Simulation summary

We ran PBEsol on Ge3Si5 (P3m1) ((0001) plane strained biaxially by -1%) and found that its strain normal to the (0001) plane is 0.354 %.
We ran PBE+D3(BJ) on As4S3Te3 (R3m) and found that its elastic constant C44 is 26.28 GPa, its Poisson's ratio (Hill average) is 0.262, its longitudinal speed of sound in a polycrystal is 3.749 km/s, its transverse speed of sound in a polycrystal is 2.129 km/s and its elastic Debye temperature is 247.2 K.
When La5Co3Al2 (I213) is calculated with PBE, the formation energy is -0.26 eV/atom.
When Sc3Y2N5 (Immm) is calculated with HSE06, the calculated band gap is 0.92 eV.
When BaSr2Hf3O9 (P-3m1) is calculated with PBEsol (remark: doubtful), the hole mass (harmonic mean over directions) is 1.229 m_e.
We ran PBE+D3(BJ) on WSnS4 (Pmma) and found that its volume is 20.0 Å³/atom.
When MgZnO2 (R-3m) ((0001) plane strained biaxially by -1.2%) is calculated with PBEsol, the energy relative to the unstrained cell is 3.379 meV/atom and the mean in-plane stress, positive in tension is -4.515 GPa.
We ran PBE on LiZnC12 (P6/mmm) and found that its density of states within about 0.4 eV of the Fermi level is 0.133 states/eV per atom, its elastic constant C11 is 593.1 GPa, its elastic constant C12 is 96.39 GPa, its elastic constant C13 is -0.17 GPa, its elastic constant C33 is 2.32 GPa and its elastic constant C44 is 0.10 GPa.
We ran LDA on Hg2Mn2N (Cmmm) and found that its magnetic moment is 0.00 μB/atom.
We ran LDA on MoSeTe (P-6m2) (remark: doubtful) and found that its hole mass (harmonic mean over directions) is 0.947 m_e.
Measurements on Cu2FeSnSe4 (stannite, I-42m) find an optical gap of 1.18 eV (approximate, film grown at 400 C, UV-visible spectrophotometry). When stannite-type Cu2FeSnSe4 (+1.5% (001) biaxial strain, out-of-plane dimension fixed) is calculated with LDA, the calculated band gap is 0.00 eV.
Measurements on W (Im-3m) find a shear modulus of 150 GPa (soft), a Young's modulus of 407 GPa (bcc, 298 K), a C11 of 523.3 GPa (single crystal, 298 K), a C12 of 198 GPa (bcc, single crystal, 298 K) and a C44 of 160.83 GPa (cubic, single crystal, 297 K). We ran GFN1-xTB (tight binding) on W and found that its shear modulus (Hill average) is 133.5 GPa, its Young's modulus (Hill average) is 346.2 GPa, its elastic constant C11 is 420.5 GPa, its elastic constant C12 is 215.4 GPa and its elastic constant C44 is 159.2 GPa.
When TiWAl2Co2 (C2221) is calculated with PET-OMat-S (machine-learned potential), the formation energy is -0.31 eV/atom.
We ran r2SCAN+rVV10 on 3R-TaS2 (R3m) and found that its density of states within about 0.2 eV of the Fermi level is 0.716 states/eV per atom and its mean Fermi velocity is 2.789 10⁵ m/s.
We ran HSE06@PBE on monoclinic Cd3TeO6 ((001) plane strained biaxially by -1%) and found that its calculated smallest direct gap is 2.249 eV.
When EuSrSeTe (R3m) ([0001] axis strained uniaxially by -4.5%) is calculated with PBE, the calculated band gap is 0.00 eV.
We ran PBE on a nanosheet of NbWTe4 and found that its density of states within about 0.2 eV of the Fermi level is 0.658 states/eV per atom.
We ran PBE on ZrMnSn2 (Pmm2) ((001)-layered antiferromagnetic order) and found that its magnetic moment is 0.00 μB/atom.
We ran PBEsol on Fe2PtNi9 (P4/mmm) (+1.5% biaxial strain in the (100) plane) and found that its magnetic moment is 0.93 μB/atom.
When PbZn3Se2Te2 (Cm) is calculated with HSE06@PBE, the calculated smallest direct gap is 2.032 eV.
We ran r2SCAN on AgThCuS3 (Cmcm) (remark: doubtful) and found that its electron effective mass is 1.22 m_e.
When a nanosheet of Tl2O (both in-plane lattice constants changed by +3%) is calculated with r2SCAN, the ionization potential is 4.94 eV.
When Ge3Si3N8 (R-3m) is calculated with PET-OMat-S+D3(BJ) (machine-learned potential), the elastic constant C44 is 184.4 GPa, the Poisson's ratio (Hill average) is 0.190, the Vickers hardness (empirical estimate) is 31.35 GPa, the longitudinal speed of sound in a polycrystal is 10.02 km/s, the transverse speed of sound in a polycrystal is 6.197 km/s and the elastic Debye temperature is 975.1 K.
When TaMoSe3Te (P3m1) (-1% uniaxial strain along [1-100]) is calculated with LDA, the density of states within about 0.2 eV of the Fermi level is 0.608 states/eV per atom.
We ran HSEsol on Y3Sc2InN6 (P2/m) ([100] axis strained uniaxially by -0.75%) and found that its calculated band gap is 1.46 eV.
When InGa3Al2As6 (P3m1) ((11-20) plane strained biaxially by +0.5%) is calculated with r2SCAN+rVV10, the hole mass (harmonic mean over directions) is 0.209 m_e.
We ran PBE+D3(BJ) on AgAsO2 (P4mm) and found that its volume is 13.1 Å³/atom.
When K3NaSe2O8 (P-3m1) (constrained to the K3NaS2O8 lattice) is calculated with r2SCAN, the shear modulus (Hill average) is 28.77 GPa, the Young's modulus (Hill average) is 73.22 GPa, the elastic constant C11 is 92.26 GPa, the elastic constant C12 is 35.15 GPa and the elastic constant C13 is 25.13 GPa.
Experimentally, InSe (phase not stated) at ambient pressure has a bulk modulus of 24 GPa. When 2H-InSe (P63/mmc) (pressure: 2 GPa) is calculated with PET-OMat-S+D3(BJ) (machine-learned potential), the bulk modulus is 43 GPa.
When SiGe7 (P3m1) ([0001] axis strained uniaxially by -3%) is calculated with GFN1-xTB (tight binding), the energy relative to the unstrained cell is 7.809 meV/atom and the uniaxial stress, positive in tension is -3.470 GPa.
In the lab, GaP (F-43m) shows a smallest direct gap of 2.9 eV (0 K). We ran PBE+D3(BJ) on GaP and found that its calculated smallest direct gap is 1.737 eV.
As measured, LaHg2 (P6/mmm) has a volume of 25.83 Å³/atom (diffraction). When LaHg2 (P6/mmm) is calculated with PBEsol, the volume is 25.3 Å³/atom.